Calculated properties

Ga5Al2N7 [Imm2, #44], Imm2 ordering, 48% unlike pairs by GFN1-xTB (tight binding) -> volume per atom 12.7 Å3/atom
Ag3NbS3Te [R3m] by PET-MAD-S 1.6 (machine-learned potential) -> volume per atom 29.1 Å3/atom
NaF5 [I41/amd, #141] by MACE-MPA-0 (machine-learned potential) (remark: doubtful: it relaxed to a cell whose proportions differ from the given one's by over 8%) -> volume per atom 14.8 Å3/atom
InGa6N7 [R3m, #160], under uniaxial strain of -1.5% in the [1-100] direction by PET-OMAD-S+D3(BJ) (machine-learned potential) -> volume per atom 11.7 Å3/atom
C12H12N2Te2 [P-1, #2] by HSE06+D3 -> volume per atom 11.7 Å3/atom; vs expt.: volume 11.63 Å³/atom (93 K, diffraction)
AgZnGaSe3 [Cm, #8], under uniaxial strain of +1.5% in the [010] direction by r2SCAN -> volume per atom 24.3 Å3/atom
C6H18Cr2N12 [R-3, #148], under 4 GPa by r2SCAN+rVV10 -> volume per atom 8.7 Å3/atom
Ce2Se2BrCl [P-4m2], -2% uniaxial strain along [001] by PET-OMat-S (machine-learned potential) -> volume per atom 25.9 Å3/atom
Cu6Pb [R-3m, #166] by r2SCAN+SOC -> volume per atom 13.8 Å3/atom
RuPdPt6Ge4 [Pm, #6] by SevenNet-0 (machine-learned potential) -> volume per atom 15.6 Å3/atom
Ti2Pd2GaSb [Fdd2] by PBEsol (remark: doubtful: it relaxed to a cell whose proportions differ from the given one's by over 8%) -> volume per atom 18.2 Å3/atom
PbMgSn2Se4 [Cmmm, #65] by LDA -> volume per atom 25.3 Å3/atom
Y6As2SbBi3 [C2/m], at 4 GPa by PET-MAD-S 1.6 (machine-learned potential) -> volume per atom 27.1 Å3/atom
Co3PdTe8 [C2/m, #12], under uniaxial strain of -1.6% in the [010] direction by r2SCAN -> volume per atom 23.7 Å3/atom
MoPt2Se3Te3 [P3m1, #156] by r2SCAN+rVV10 -> volume per atom 23.7 Å3/atom
LaZrN2 [P4/mmm] by PBEsol -> volume per atom 14.8 Å3/atom
cesium hexafluorobromate [R-3m, #166] by SevenNet-0 (machine-learned potential) -> volume per atom 21.6 Å3/atom; vs expt.: CsBrF6 (R-3): volume 17.48 Å³/atom (diffraction)
YCo2Zn [Pmma, #51] by PBEsol -> volume per atom 15.5 Å3/atom
NbMo2Pt2Ga6 [Cm, #8] by PBEsol -> volume per atom 15.2 Å3/atom
Hf2NiCu3AlGa [P3m1, #156], (0001) biaxial strain, ε = +0.75% by r2SCAN -> volume per atom 14.8 Å3/atom
Al4NSb3 [Amm2], at 4 GPa by PBEsol -> volume per atom 20.5 Å3/atom
CaMg2Co6Ni3 [R-3m] by PBE -> volume per atom 13.5 Å3/atom
TaAg5Zn4 [P4/mmm, #123] by HSE06 -> volume per atom 16.3 Å3/atom
Hf2ZrV3N6 [P-62m] by LDA -> volume per atom 9.9 Å3/atom